Calculated properties

We ran HSE06 hybrid DFT on tetragonal MgBiSbO6 (space group P4_2nm) and found that its theoretical lowest direct bandgap is 1.79 eV and its theoretical band gap with SOC is 1.83 eV.

We ran HSE06 hybrid DFT on orthorhombic Ti3Bi2Nd2O12 (space group Aea2) (remark: 4f levels left out) and found that its theoretical lowest direct bandgap is 3.73 eV and its theoretical band gap with SOC is 3.66 eV. When Ti3Bi2Nd2O12 (phase not stated) is measured, the optical gap is 4.13 eV (film).

We ran HSE06 hybrid DFT on rhombohedral MoO3 (space group R3c) and found that its theoretical lowest direct bandgap is 3.74 eV. In the lab, MoO3 (orthorhombic alpha-MoO3, Pnma) shows a smallest direct gap of 3.2 eV (nanostructure, diffuse reflectance spectroscopy).

We ran HSE06 hybrid DFT on orthorhombic CrGaK3N4 (space group Pnna) and found that its theoretical lowest direct bandgap is 2.05 eV.